First-principles data

- tetragonal MgTe [P42/mnm], at a pressure of 0.5 GPa: HSE06 calculated lowest direct band-gap energy E_dir 3.328 eV [experimental value: MgTe (F-43m) at ambient pressure: band gap 3.5 eV (quoted in the Experimental column of Table 1)]
- tetragonal CdCuOS [P4/nmm], -0.75% biaxial strain parallel to (100): r²SCAN D(E) averaged from about 0.2 eV below to about 0.2 eV above E_F 0.244 states/eV per atom, strain-induced change in total energy 0.447 meV atom⁻¹, average in-plane normal stress (+ tensile, − compressive) -0.746 GPa
- orthorhombic Ti6W3Ni2Pd [Immm]: r2SCAN+rVV10 E_form -0.20 eV atom⁻¹
- hexagonal Ti3AgN [P63/mmc]: GGA-PBEsol volume 13.9 Å³ per atom